First-principles data

[PBE] TaMoN in P4/nmm: cell volume per atom = 12.5 A^3/atom [measured: volume 12.34 Å³/atom (diffraction)]
[r2SCAN] NdTcSi in Pnma (remark: 4f moments left out): total magnetic moment per atom = 0.00 μB per atom